Simulation summary

When CuTaS3 (Pnma, No. 62) (+1% biaxial strain in the (001) plane) is calculated with PBEsol, the V/N is 19 Å3/atom. In experiments on unstrained CuTaS3 (Pnma), the volume is 19.80 Å³/atom (diffraction).
When NiAs-type PtSb (P63/mmc) is calculated with SevenNet-0 (machine-learned potential), the V/N is 21 Å3/atom. Measurements on it find a volume of 20.20 Å³/atom (diffraction).